Calculated properties

Compound, Space group, Case, Functional, Remark, Result, observed
ordered Hf₀.₅Ti₀.₅Ge, "P2₁/m, #11", -, PBEsol, -, volume 16.8 Å3/atom, -
H2CdO2, P-3m1, -0.8% biaxial strain in the (0001) plane, PBEsol+D3(BJ), -, theoretical smallest direct gap 1.926 eV, -
GaAlNAs, Pmm2, on the lattice of GaAlNP, PBE, -, density of electronic states g(E) within roughly 0.2 eV on either side of the Fermi level 0.142 states/eV per atom, -
Fe₂CoPt, "R3m, #160", -, EAM (force field), without LO-TO splitting, highest optical phonon frequency at Γ 276 cm-1, -
B₂NP, "P3̄m1, #164", -, rev-vdW-DF2, -, volume 7.8 Å3/atom, -
spinel Co₂SiO₄, -, -, PBE, -, volume 9.7 Å3/atom, "Co2SiO4 (Pnma): volume = 10.51 Å³/atom (55 K, diffraction)"
PbRuO₃, "Pm3̄m, #221", at 10 GPa, RPBE, -, DOS at the Fermi level 0.546 states/eV per atom; spin polarisation in the vicinity of the Fermi level -7.66 %; largest atomic spin magnetic moment 0.954 μ_B, -
GeSi4, R3m, +3.38% shear strain between [11-20] and [1-100], PBEsol, -, nearest-neighbor distance averaged over all atoms 2.353 angstrom; minimum first-shell distance around Ge 2.368 angstrom; maximum distance from Ge to its first-shell neighbors 2.401 angstrom, -
ordered Sc₀.₈Ga₀.₂N, "I4/mmm, #139", -, PET-OMAD-S (machine-learned potential), -, volume 10.9 Å3/atom, -
WMoO6, -, "sheet, +4.5% biaxial strain in its plane", rVV10, -, theoretical smallest direct gap 2.890 eV, -
BiSbO₄, "Cmmm, #65", ε_biax = +1.6% in the (001) plane, r2SCAN+SOC, -, mh* (harmonic average over directions) 0.716 m0, -
La₂NiZnSb₄, "P4̄m2, #115", ε_biax = -2.4% in the (110) plane, SevenNet-0 (machine-learned potential), -, volume 24.6 Å3/atom, -